Computed values

According to r2SCAN, AlO3Sb in R3m (remark: doubtful: it includes the strain energy of another functional's geometry) has a ΔH_f of -2.30 eV atom⁻¹. Experimentally, unstrained MoP (P-6m2) has a volume of 14.35 Å³/atom (diffraction). At the PBE level, WC-type molybdenum monophosphide (uniaxial strain ε = -3% along [11-20]) shows an average volume per atom of 14.5 A^3/atom.